compound; symmetry; system; expt.; method; remark; result
Ga3ZnHf2; Cmmm; -; -; r²SCAN; -; "density ρ 10.28 g/cc; E_compound − E_competing phases 45 meV atom⁻¹; cohesive energy per atom 4.24 eV per atom; N(EF) 0.43 per eV per atom"
Ta36SnSi17C18; P-6m2; -; -; r²SCAN; -; formation energy per atom -0.5 eV per atom
GaY4Se8; F-43m; -; -; r2SCAN+rVV10; -; compression modulus 43 GPa
TaKSe2; P63/mmc; -; -; r2SCAN+rVV10; -; cell volume per atom 22 Å³ per atom
ZrUC2; Fd-3m; -; -; r²SCAN; -; "modulus of rigidity (G) 118 GPa; modulus of elasticity 286 GPa"
Ru2HfAl; Fm-3m; -; -; r²SCAN; -; mean formation energy of a set of vacancies 2.37 eV
WLiO3; P21/c; against: TiO2; -; G0W0@r2SCAN; -; calculated QP gap at the G0W0 level 2.04 eV
InLuF6(010); P21/m; -; -; r²SCAN; -; ionization potential 9.6 eV
Co3Th3Sb4; I-43d; -; -; r2SCAN+rVV10; -; calculated electronic band gap 0.0 eV
dizinc titanate (Zn2TiO4); R-3; -; Zn2TiO4 (P4322): volume = 10.81 Å³/atom (diffraction); HSE06; -; cell volume per atom 14 Å³ per atom
Ta3NbNi2; Fmm2; (010) surface, no spin; -; r²SCAN; -; surface energy γ 2.8 J/m^2
NiAs-type titanium monoantimonide; P63/mmc; -; -; r2SCAN+rVV10; the magnetic order is undecided; net magnetization 0.0 μB/atom
Zn2Os; P63/mmc; -; -; r²SCAN; -; "density ρ 12.69 g/cc; E_compound − E_competing phases 244 meV atom⁻¹; cohesive energy per atom 3.51 eV per atom; N(EF) 0.57 per eV per atom"
ZnTl2O4; Fd-3m; -; -; HSE06; -; "calculated Eg (direct) 1.11 eV; density ρ 9.24 g/cc; E_compound − E_competing phases 74 meV atom⁻¹"
silver(III) fluoride (AgF3); P3221; -; -; r²SCAN; -; "density ρ 4.77 g/cc; E_compound − E_competing phases 17 meV atom⁻¹; cohesive energy per atom 2.52 eV per atom"
Se4S; P3221; -; -; r²SCAN; -; "modulus of rigidity (G) 7 GPa; modulus of elasticity 18 GPa"
Al3DyC3; R3m; -; -; r2SCAN+rVV10; 4f levels left out; calculated electronic band gap 0.8 eV
Cu6Dy4S9; P-3m1; -; -; DD-RSH-CAM; 4f levels left out; calculated energy by which the lowest direct gap exceeds the band gap with the DD-RSH-CAM functional 0.30 eV
MnNb3O6; P6322; -; -; r²SCAN; -; "modulus of rigidity (G) 67 GPa; modulus of elasticity 171 GPa"
niobium oxide phosphate (NbO(PO4)); P212121; -; -; r²SCAN; -; "modulus of rigidity (G) 58 GPa; modulus of elasticity 129 GPa"
Mo2N3; Cm; -; -; r²SCAN; -; "density ρ 7.19 g/cc; E_compound − E_competing phases 23 meV atom⁻¹; cohesive energy per atom 5.62 eV per atom; N(EF) 0.04 per eV per atom"
ScCuBaSe3; Cmcm; -; -; HSE06; -; calculated electronic band gap 1.5 eV
Sn16MoGe8Si7; P-4; -; -; r²SCAN; -; "density ρ 5.09 g/cc; E_compound − E_competing phases 230 meV atom⁻¹; cohesive energy per atom 3.61 eV per atom"
V2Mo3Te10; C2/m; -; -; HSE06; -; calculated electronic band gap 0.0 eV
SnPdSc2; Fm-3m; -; -; PBEsol; -; "density ρ 6.66 g/cc; E_compound − E_competing phases 77 meV atom⁻¹; N(EF) 0.78 per eV per atom"
Ti5Ta2Si2N10; P-3m1; (0001) surface; -; r²SCAN; -; surface energy γ 0.1 J/m^2
LiCu15InB15S32; P1; -; -; B3LYP; -; formation energy per atom -0.5 eV per atom
Ta3Ga3Pb2Ba4O18(211); Imm2; -; -; r²SCAN; -; surface energy γ 1.1 J/m^2
GaNi14Co2Lu5Ca5Si3; P-1; -; -; r²SCAN; the magnetic order is undecided; net magnetization 0.0 μB/atom
Zr7La8SrN16(31-2); P-1; -; -; r²SCAN; -; surface energy γ 0.9 J/m^2
Pa3TlO8; R-3m; -; -; PBEsol; -; net magnetization 0.0 μB/atom
Ag2IF; Cmce; -; -; DD-RSH-CAM with spin-orbit coupling; -; calculated energy by which the lowest direct gap exceeds the band gap with the DD-RSH-CAM functional 0.47 eV